A (0001) slab of titanium aluminide (R-3m, No. 166) (9.1 Å film) was studied in DFT (PBEsol), where its E_surf equals 0.79 J/m^2.
Within HSE06 hybrid DFT, a (100) slab of CsPb2Cl5 (Immm, No. 71) (6.5 Å film) is found to have a calculated VBM–CBM gap of 4.04 eV. As measured, bulk CsPb2Cl5 (tetragonal layered, I4/mcm) has an optical gap of 4.27 eV (optical absorption).
Within r2SCAN meta-GGA, a C dopant on a Si site (C(Si)) in Ti2Si (I4/mcm, No. 140) (1 in 8) is found to have a DOS within ~0.4 eV of EF of 0.576 states/eV per atom.
Within DFT (PBEsol), Cr2Mn3Al (P4/mmm, No. 123) is found to have a c33 of 422.5 GPa, a c44 of 126.9 GPa, a Poisson's ratio (Voigt–Reuss–Hill average) of 0.269, a polycrystalline P-wave velocity of 7.682 km/s, an isotropic aggregate VS of 4.318 km/s and a Debye temperature from elastic constants of 641.5 K.
Within DFT (PBEsol), a (010) slab of Ti5C4O (Immm, No. 71) (8.5 Å film) is found to have an E_surf of 1.69 J/m^2.
Within DFT (PBEsol), BiSb3SeTe5 (Imm2, No. 44) is found to have an atomic volume of 30.2 A^3/atom.
Within DFT (PBEsol), a (100) slab of ScRhCu2 (I4/mmm, No. 139) (7.3 Å film) is found to have an E_surf of 1.98 J/m^2.
Within vdW-DF3-opt1, a (101) slab of Zr4CoGa (P4/mcc, No. 124) (4.1 Å film) is found to have a work function φ of 3.78 eV.